Simulation summary

Formula	Symmetry	Case	Method	Remark	Calculated smallest direct gap [eV]	measured
hexagonal ordered Sn₀.₅Si₀.₅O₂	P6₃mc, no. 186	-	HSE06@PBE	-	4.904	-
rhombohedral NaLiNb₂O₆	R3, no. 146	under +1.5% shear between [0001] and [112̄0]	HSE06@PBE	-	5.993	-
wurtzite ZnS	P6₃mc, no. 186	-	WC	-	2.124	band gap 3.91 eV (2H, 2 K, gap at Gamma)
PbB2GeO6	R-3	-3% biaxial strain in the (0001) plane	PBE	-	4.303	-
2H-AlP	-	-	GW (G₀W₀@PBEsol)	-	3.284	AlP (F-43m): smallest direct gap 3.6 eV (298 K)
cristobalite SiO₂	P4₁2₁2, no. 92	+1% (110) biaxial strain	GLLB-SC	-	10.00	unstrained SiO2 (P42/mnm): optical gap 8.75 eV (single crystal, 290 K, optical absorption threshold)
PbSrSn2O6	I-42m	-	PBE0	-	3.908	-
tetragonal LaAgTi₂O₆	P4/mmm, no. 123	+1.2% (001) biaxial strain	PBEsol	-	2.074	-
trigonal ScYAl₂O₆	P3̄m1, no. 164	P = 5 GPa	PBE	-	4.305	-
w-BN	P63mc	-	GW (G₀W₀@PBEsol)	-	10.25	BN (hexagonal (h-BN), P63/mmc): smallest direct gap 6.4 eV (film, 300 K, photocurrent spectroscopy)
AuBr	P42/ncm	-0.8% biaxial strain in the (001) plane	PBE0@PBE	-	3.112	-
orthorhombic TeF₄	P2₁2₁2₁, no. 19	under +1.5% shear between [001] and [010]	PBEsol+D3(BJ)	-	3.759	-
tetragonal CaHfO₂S	P4/mmm, no. 123	-	PBEsol	-	2.686	-
orthorhombic Ag₂SO₄	-	-2% (100) biaxial strain	r2SCAN	-	1.969	-
hexagonal La₂O₃	P6/mmm, no. 191	P321 before optimization	GW (G₀W₀@PBE)	-	2.998	La2O3 (C-form, Ia-3): optical gap 5.6 eV (film, onset of strong absorption, UV absorption edge)
SnMgO₂	-	isolated sheet, -2% in-plane biaxial strain	HSE06@PBE	-	3.319	-
monoclinic TaNbO₅	P2/m, no. 10	-	MS2	-	3.000	-
4H-SiC	-	-	PBE0@PBE	-	5.081	SiC (3C, F-43m): smallest direct gap 6.0 eV (298 K)
tetragonal AlTiNbO₆	P4₂nm, no. 102	-	PBE	-	1.959	-
orthorhombic InAl₂P₃	Pmm2, no. 25	-1.2% (010) biaxial strain	HSE06@PBE	-	2.129	-
tetragonal PbGeO₂	P4/nmm, no. 129	-	HSE06	-	2.451	-
rhombohedral TeSO₆	R3̄, no. 148	P = 3 GPa	GW (G₀W₀@PBEsol)	-	3.023	-
tetragonal SrAl₂HfO₆	P4/mmm, no. 123	P = 15 GPa	GW (G₀W₀@PBE)	-	4.538	-
trigonal ZnSiN₂	P3m1, no. 156	P = 10 GPa	PBEsol	-	0.860	-
As2Se3	-	sheet	HSE06@PBE	-	1.373	-
trigonal ordered In₀.₅Ga₀.₅Se	P3m1, no. 156	-1.5% [112̄0] uniaxial strain	HSE06@PBE	-	1.079	-
tetragonal KGaF₄	I4̄m2, no. 119	-	SCAN	-	6.091	-
monoclinic Mg₄HfSiO₈	C2/m, no. 12	+2% [010] uniaxial strain	HSE06@PBE	-	5.069	-
tetragonal ordered Mg₀.₅Zn₀.₅O	P4/mmm, no. 123	biaxially strained by +1.5% in the (001) plane, cell otherwise fixed	HSE06@PBE	-	4.268	Mg0.5Zn0.5O (alloy, P63mc): band gap 4.5 eV (film)
LiGaO2	P4/mmm	-	PBE+D3	doubtful	1.005	LiGaO2 (orthorhombic, Pna21): band gap 5.6 eV
GeSe	-	isolated sheet, -1.5% in-plane biaxial strain	PBEsol	-	0.719	-
CdHgSSe	R3m	-0.5% uniaxial strain along [0001]	HSE06	-	0.463	-